Computed values

AlGa3PAs3 [Pmm2, #25], under biaxial strain of +1% in the (001) plane
functional: DFT-r2SCAN
unit cell dimension a: 4.013 Å
unit cell dimension b: 8.029 Å
lattice constant c: 5.560 Å
calculated density: 4.560 g/cm3
mean nearest-neighbour (NN) spacing: 2.422 Å
shortest Al nearest-neighbour distance: 2.399 Å

ordered Sn0.125Ge0.625Si0.25 [Cmm2, #35], under biaxial strain of +4.5% in the (001) plane
functional: DFT-r2SCAN
unit cell dimension a: 8.455 Å
unit cell dimension b: 8.475 Å
lattice constant c: 5.536 Å
calculated density: 4.504 g/cm3
mean nearest-neighbour (NN) spacing: 2.504 Å
shortest Ge nearest-neighbour distance: 2.477 Å

W2SO5 [P4mm, #99], under biaxial strain of +0.5% in the (110) plane
functional: DFT-HSE06
unit cell dimension a: 5.178 Å
calculated density: 5.143 g/cm3
mean nearest-neighbour (NN) spacing: 1.863 Å
longest W bond length in the first coordination shell: 2.103 Å
relative change in the (110) interplanar spacing: 0.050 %

Ti3Pd5 [P4/mmm], -1.6% biaxial strain in the (110) plane
functional: DFT-r2SCAN
unit cell dimension a: 3.271 Å
lattice constant c: 11.26 Å
calculated density: 9.316 g/cm3
mean nearest-neighbour (NN) spacing: 2.623 Å
shortest Ti nearest-neighbour distance: 2.574 Å
longest Ti bond length in the first coordination shell: 3.271 Å
experiment: unstrained Ti3Pd5 (tetragonal tP8, P4/mmm): a = 3.263, c = 11.436 Å

NaScCdF6 [P3]
functional: DFT-HSE06
unit cell dimension a: 5.891 Å
lattice constant c: 3.361 Å
calculated density: 4.838 g/cm3
mean nearest-neighbour (NN) spacing: 2.215 Å

Zn2IrSc [I4/mmm, #139]
functional: DFT-r2SCAN
unit cell dimension a: 3.925 Å
lattice constant c: 7.859 Å
calculated density: 10.09 g/cm3
mean nearest-neighbour (NN) spacing: 2.775 Å

HCl [Cmc21], at 1 GPa
functional: HSE06+D3
unit cell dimension a: 5.788 Å
unit cell dimension b: 4.797 Å
lattice constant c: 5.155 Å
calculated density: 1.692 g/cm3
mean nearest-neighbour (NN) spacing: 1.295 Å
average distance from the Cl site to its first coordination shell: 1.295 Å
experiment: HCl (Cmc21): a = 5.825, b = 5.053, c = 5.373 Å (diffraction, on the paper's own axes); HCl (solid, Cmc21) at ambient pressure: density 1.56 g/cm³ (corrected to 0 K)

Ga6N2P3As [P3m1], +2% biaxial strain in the (0001) plane
functional: DFT-r2SCAN
unit cell dimension a: 3.737 Å
lattice constant c: 17.98 Å
calculated density: 4.690 g/cm3
mean nearest-neighbour (NN) spacing: 2.182 Å
shortest N nearest-neighbour distance: 1.943 Å
longest N bond length in the first coordination shell: 2.218 Å